Simulation summary

With PBE, we obtain for Zn2Cd2S3Se (P3m1) (in the Mg2Zn2S3Se lattice) (remark: without LO-TO splitting) a highest zone-center phonon of 340 cm⁻¹.
Calculations on VTi2CN2 (P3m1) with PET-OMAD-S (machine-learned potential) (remark: without LO-TO splitting) yield a highest zone-center phonon of 671 cm⁻¹.
With Stillinger-Weber (force field), we obtain for CdZn5Se3Te3 (P3m1) (remark: without LO-TO splitting) a highest zone-center phonon of 316 cm⁻¹.
With EAM (force field), we obtain for Co3Pt2Pd2 (I4/mmm) (remark: doubtful: it relaxed to a cell whose proportions differ from the given one's by over 8%; without LO-TO splitting) a highest zone-center phonon of 296 cm⁻¹.
With PET-OMat-S (machine-learned potential), we obtain for Nb3TaO8 (Cmmm) (remark: without LO-TO splitting) a highest zone-center phonon of 702 cm⁻¹.
Calculations on Sn8AuPd (C222) with PBEsol (remark: without LO-TO splitting) yield a highest zone-center phonon of 158 cm⁻¹.
Calculations on PbLi3 (Fm-3m) (in the Li3Ge lattice) with PBE (remark: without LO-TO splitting) yield a highest zone-center phonon of 420 cm⁻¹.
Calculations on SnMgN2 (P3m1) with PBEsol (remark: without LO-TO splitting) yield a highest zone-center phonon of 658 cm⁻¹.
Calculations on KNbO3 (P4mm) with PBE (remark: without LO-TO splitting) yield a highest zone-center phonon of 639 cm⁻¹. As measured, KNbO3 (orthorhombic perovskite, Amm2) has a highest zone-centre phonon of 602 cm⁻¹ (ceramic, 300 K, Raman scattering).
Calculations on L12 NiPt3 (Pm-3m) with EAM (force field) (remark: not the ground state; without LO-TO splitting) yield a highest zone-center phonon of 200 cm⁻¹.
Calculations on ZrTiSi2 (Cmmm) with PET-OMAD-S (machine-learned potential) (remark: without LO-TO splitting) yield a highest zone-center phonon of 358 cm⁻¹.
With PBEsol, we obtain for WSiC2 (P3m1) (+2.25% biaxial strain in the (0001) plane) (remark: without LO-TO splitting) a highest zone-center phonon of 751 cm⁻¹.
Calculations on Mg2Na2GeSe (Pmm2) with SevenNet-l3i5 (machine-learned potential) (remark: doubtful: it relaxed to a cell whose proportions differ from the given one's by over 8%; without LO-TO splitting) yield a highest zone-center phonon of 347 cm⁻¹.
Calculations on PbSiGe2 (P-4m2) with PET-OMAD-S (machine-learned potential) (remark: without LO-TO splitting) yield a highest zone-center phonon of 346 cm⁻¹.
With Tersoff (force field), we obtain for 2H-SiGe (+2.4% biaxial strain parallel to (11-20)) (remark: without LO-TO splitting) a highest zone-center phonon of 437 cm⁻¹. Experimentally, Si0.5Ge0.5 (diamond-type random alloy, Fd-3m) has a highest zone-centre phonon of 490 cm⁻¹ (film, 300 K, Raman scattering).
Calculations on a sheet of WS2 (-0.8% biaxial strain in its plane) with Stillinger-Weber (force field) (remark: without LO-TO splitting) yield a highest zone-center phonon of 486 cm⁻¹.
With PBE+D3, we obtain for PbCs2F6 (Fm-3m) (remark: without LO-TO splitting) a highest zone-center phonon of 451 cm⁻¹.
With PBEsol, we obtain for Sc2Te3 (C2/c) (+2% biaxial strain parallel to (001)) (remark: without LO-TO splitting) a highest zone-center phonon of 225 cm⁻¹.
With TPSS, we obtain for CuAu-ordered Ga2AsSb (P-4m2) (remark: without LO-TO splitting) a highest zone-center phonon of 224 cm⁻¹.
Calculations on GaScN2 (P4/mmm) with PBEsol (remark: without LO-TO splitting) yield a highest zone-center phonon of 551 cm⁻¹.
With r²SCAN, we obtain for Pb2YNbO6 (Fm-3m) (on the lattice of Ba2YNbO6) (remark: without LO-TO splitting) a highest zone-center phonon of 808 cm⁻¹.
With PBEsol, we obtain for CoRu2Ta (P4/mmm) (remark: without LO-TO splitting) a highest zone-center phonon of 224 cm⁻¹.
Calculations on rhombohedral AlBiO3 (R3c) with MACE-MPA-0 (machine-learned potential) (remark: without LO-TO splitting) yield a highest zone-center phonon of 680 cm⁻¹.
With MACE-MPA-0 (machine-learned potential), we obtain for PtPdTi2Si4 (Pm) (remark: doubtful: it relaxed to a cell whose proportions differ from the given one's by over 8%; without LO-TO splitting) a highest zone-center phonon of 326 cm⁻¹.